Simulation summary

MS-PBEl run on beta-NaFeO2-type MgSiN2, (100)-plane biaxial strain: +2.25% finished: ΔE vs. the undeformed cell = 11.16 meV/atom, half-trace of the in-plane stress tensor (compression negative) = 7.645 GPa
PBEsol+D3(BJ) run on wurtzite MgTe [P63mc] finished: cell volume per atom = 32.4 Å³ per atom; vs experiment: volume = 33.00 Å³/atom (diffraction)
r2SCAN meta-GGA run on MgCdHg4Te6 [No. 156], (0001)-plane biaxial strain: +1% finished: cell volume per atom = 35.6 Å³ per atom
HSE06 hybrid DFT run on FrPtClF5 [No. 8] (remark: doubtful: it relaxed to a cell whose proportions differ from the given one's by over 8%) finished: formation energy = -1.57 eV per atom
HSE06 hybrid DFT run on InGaSTe [Pmn21] finished: calculated band gap = 1.77 eV
DFT (PBEsol) run on In2AlSb3 [C2221] finished: cell volume per atom = 32.6 Å³ per atom
r2SCAN meta-GGA run on InAl4P4Sb [R3m], -3% uniaxial strain along [11-20] finished: calculated band gap = 0.17 eV
PET-OMat-S (machine-learned potential) run on CuAgHgSnSe2Te2 [C2], +1.6% biaxial strain in the (010) plane finished: ΔE vs. the undeformed cell = 1.936 meV/atom, half-trace of the in-plane stress tensor (compression negative) = 0.637 GPa
DFT (PBEsol) run on scheelite CaWO4, +2.25% [110]/[001] shear strain finished: softest optical mode frequency at q = 0 (negative if unstable) = 76.19 1/cm
PET-OMAD-S (machine-learned potential) run on Hf3SnO8 [I-42m] finished: softest optical mode frequency at q = 0 (negative if unstable) = 32.09 1/cm
HSE06 hybrid DFT run on Ga2AlN2Sb [P3m1] finished: softest optical mode frequency at q = 0 (negative if unstable) = 41.22 1/cm
DFT-LDA run on BaGeN2 [No. 129] finished: formation energy = -0.55 eV per atom